DFT results

Calculations on Sr2LaHfO6 [C2/m] with HSEsol (remark: doubtful: a missing or small moment may come from starting with too little spin, or none) yield an electronic DOS in a window of about ±0.4 eV centered on the Fermi energy of 0.731 states/eV per atom.

Calculations on aluminum arsenate [P2/c] with HSE06 yield an elastic-constant Debye temperature TD of 881.1 K.

Calculations on Sc3In3BN7 [R3m] with LDA (remark: doubtful: it includes the strain energy of another functional's geometry) yield a heat of formation of -0.75 eV per atom.

Calculations on KYLuF7 [Amm2] with PBEsol yield a computed direct band gap of 6.231 eV.

Calculations on stannite Cu2CdSiTe4 [I-42m] ([100] axis strained uniaxially by -3%) with sX-LDA yield a volume of 27.4 Å³/atom.

With r2SCAN, we obtain for NaRa2O6Br [Fm-3m] (-1% biaxial strain in the (001) plane) a volume of 14.4 Å³/atom.

With HSE06, we obtain for 2H-silver aluminate (+3.38% shear deformation between [11-20] and [0001]) a computed Eg of 2.88 eV. As measured, AgAlO2 (Pna21) has an optical gap of 2.95 eV (at an unstated temperature, on a powder).

With r2SCAN, we obtain for BaCuO4 [P-1] a heat of formation of -1.27 eV per atom.

With PBEsol, we obtain for RbCs2NbO4 [I-42m] an effective mass of electrons of 0.52 m_0.

With LDA, we obtain for Sr2IrRuFe2Pb4 [C222] (remark: doubtful: it includes the strain energy of another functional's geometry) a heat of formation of 0.16 eV per atom.

With rVV10, we obtain for Sn3Te5Se [R3] a volume of 31.7 Å³/atom.

With PBEsol, we obtain for CaScCu2Sn2 [P-3m1] an elastic stiffness constant C33 of 76.34 GPa, an elastic stiffness constant C44 of 34.25 GPa, a Poisson's ratio (Voigt–Reuss–Hill average) of 0.247, an aggregate compressional wave velocity VP of 4.450 km s⁻¹, a transverse sound velocity vt of the polycrystalline aggregate of 2.580 km s⁻¹ and an elastic-constant Debye temperature TD of 311.7 K.